Calculations on orthorhombic BaS3 in #41 with HSE yield a calculated lowest direct bandgap of 2.191 eV. Experiment gives BaS3 (P-421m) an optical gap of 2.6 eV (give or take 0.1, at room temperature, from a Tauc plot of transmittance, on a polycrystalline film).

With HLE17, we obtain for rhombohedral ordered Mg0.4Zn0.6S0.2Te0.8 in #160 a calculated lowest direct bandgap of 1.501 eV.

With DD-r2SCANH, we obtain for rhombohedral CsTlI2 in #160 a calculated lowest direct bandgap of 4.825 eV.

With PBE0-1/3, we obtain for trigonal GaAl2P2As in #156 (at p = 1.5 GPa) a calculated lowest direct bandgap of 3.912 eV.

With RS-DDH, we obtain for Ba3CaSe4 in P4/mmm (-3% uniaxial strain along [110]) a calculated lowest direct bandgap of 3.060 eV.

Calculations on orthorhombic Ga3InNAs3 in #25 with HISS (remark: doubtful) yield a calculated lowest direct bandgap of 0.693 eV.

Calculations on monoclinic MgCu2In2S5 in #8 with rev-vdW-DF2 (remark: doubtful: the gap is so narrow that the bands may be crossed or inverted) yield a calculated lowest direct bandgap of 0.113 eV.

With HSE, we obtain for orthorhombic In3Ga2AlSb6 in #21 a calculated lowest direct bandgap of 0.562 eV.

With mTASK, we obtain for Ca2AuN in R-3m a calculated lowest direct bandgap of 1.226 eV.

Calculations on tetragonal GeSi5 in #119 (uniaxial strain ε = -1.6% along [001]) with GGA-PBEsol yield a calculated lowest direct bandgap of 0.285 eV.

Calculations on trigonal ordered AlP0.5As0.375Sb0.125 in #156 (uniaxial strain ε = -1.5% along [11-20]) with r2SCANh yield a calculated lowest direct bandgap of 1.343 eV.

Calculations on ZrAuGa in F-43m with HSEsol yield a calculated lowest direct bandgap of 0.996 eV.

With GGA-PBEsol, we obtain for K2BaTa2O7 in I4/mmm (at 8 GPa) a calculated lowest direct bandgap of 2.415 eV.

Calculations on monoclinic GeBrI in #12 with DD-RSH-CAM yield a calculated lowest direct bandgap of 3.068 eV.

With HSE06+D3, we obtain for CuNCO in Cmcm a calculated lowest direct bandgap of 3.536 eV.

With GGA-PBEsol, we obtain for rhombohedral Sn3NO4F3 in #146 (remark: doubtful: two programs disagree under PBEsol) a calculated lowest direct bandgap of 1.698 eV.

Calculations on tetragonal ordered Rb0.5Na0.5MgAs in #99 (lattice fixed to that of KNaMg2As2) with MN15 yield a calculated lowest direct bandgap of 2.958 eV.

Calculations on tetragonal ordered Sr0.5Ca0.5O in #123 with vdW-DF-cx yield a calculated lowest direct bandgap of 3.298 eV.

With HISS, we obtain for kesterite-type Cu2HgSnS4 a calculated lowest direct bandgap of 1.064 eV. Experimentally, Cu2HgSnS4 (I-42m) has a band gap of 0.83 eV (powder, UV/Vis/NIR diffuse reflectance).

With SCAN+rVV10, we obtain for tetragonal CsAgOsO4 in #82 a calculated lowest direct bandgap of 0.897 eV.

With vdW-DF-C09, we obtain for rhombohedral Ba3Y4O9 in #146 (remark: doubtful) a calculated lowest direct bandgap of 3.378 eV. Experimentally, it has a band gap of 5.59 eV (powder, diffuse reflectance).

Calculations on H4PbNCl3 in R3 (at 12 GPa) with HSE yield a calculated lowest direct bandgap of 4.509 eV.

With sX-LDA, we obtain for tetragonal Ge2Si in #141 (biaxial ε∥ = +1%, (110) plane) a calculated lowest direct bandgap of 0.685 eV.

With HSE, we obtain for monoclinic ordered Sr2Zn0.5Cd0.5PAs in #6 a calculated lowest direct bandgap of 0.988 eV.

Calculations on tetragonal BeZnGe2N4 in #82 (at p = 1.5 GPa) with HISS+SOC yield a calculated lowest direct bandgap of 4.764 eV.

With r²SCAN, we obtain for tetragonal HfO2 (+5.4% shear, axes [001] and [110]) a calculated lowest direct bandgap of 5.384 eV. When unstrained HfO2 (phase not stated) is measured, the smallest direct gap is 5.9 eV.

With HSE06+D3(BJ), we obtain for Hg2Te2Se3S in Cm (+1.5% biaxial strain in the (001) plane, other dimensions held) a calculated lowest direct bandgap of 1.049 eV, a strain energy of 4.395 meV per atom and an average of the two in-plane principal stresses (tension taken as positive) of 1.775 GPa.

With r²SCAN, we obtain for tetragonal Bi2O2Se in #139 (at p = 5 GPa) a calculated lowest direct bandgap of 1.956 eV.

Calculations on In3Ga3AlP7 in R3m with HSE yield a calculated lowest direct bandgap of 1.799 eV.

Calculations on AlN in F-43m with WC yield a calculated lowest direct bandgap of 4.150 eV. Measurements on AlN (F-43m) find a smallest direct gap of 5.93 eV (film, spectroscopic ellipsometry).

With PBE0-1/3, we obtain for orthorhombic Cs2InSb in #38 a calculated lowest direct bandgap of 1.572 eV.

Calculations on CaHgI2 in R-3m with mBJ yield a calculated lowest direct bandgap of 3.110 eV.